When trigonal ordered Sn0.25Si0.25Ge0.5 (P3m1) (under 4.5 GPa) is calculated with r2SCAN+SOC, the DOS within ~0.2 eV of EF is 0.064 states/eV per atom.

When tetragonal As1 Ta1 (I4_1md) is calculated with AM05 (remark: without LO-TO splitting), the highest phonon wavenumber at q = 0 (without LO–TO splitting) is 260 cm-1. As measured, it has a highest zone-centre phonon of 260.9 cm⁻¹ (non-centrosymmetric body-centred tetragonal, single crystal, 300 K, polarized Raman scattering).

We ran r2SCAN meta-GGA on CaF2 (P42/mnm) and found that its calculated lowest direct band-gap energy E_dir is 7.596 eV. When CaF2 (Fm-3m) is measured, the smallest direct gap is 12.1 eV (far-UV reflectance).

We ran HSE06 hybrid DFT on monoclinic H2 K2 Te1 (C2/c) and found that its E_form is -0.68 eV per atom.

We ran GGA-PBEsol on trigonal N3 Na1 Zr2 (P-3m1) and found that its highest zone-center phonon frequency of the computed cell is 654.0 cm-1.

When rhombohedral Ba2 La1 Nb1 O6 (R-3) ((0001)-plane biaxial strain: -1.6%) is calculated with GGA-PBEsol, the minimum optical phonon frequency ω_min at the Γ point (imaginary modes negative) is -55.13 cm-1, the one-third of the trace of the high-frequency dielectric tensor is 4.938, the orientationally averaged refractive index in the long-wavelength limit is 2.222 and the birefringence n∥ − n⊥ relative to the optic axis is -0.028.

When hexagonal Hf1 N1 (P-62m) is calculated with r2SCAN meta-GGA (remark: doubtful), the E_form is -1.64 eV per atom. In the lab, Hf1 N1 (Fm-3m) shows a formation enthalpy of -369.2 kJ/mol (298.15 K).

When MgZnS2 (P3m1) (+3% uniaxial strain along [1-100], other dimensions held) is calculated with MS1, the elastic strain energy is 6.822 meV/atom and the uniaxial stress (tension positive) is 3.199 GPa.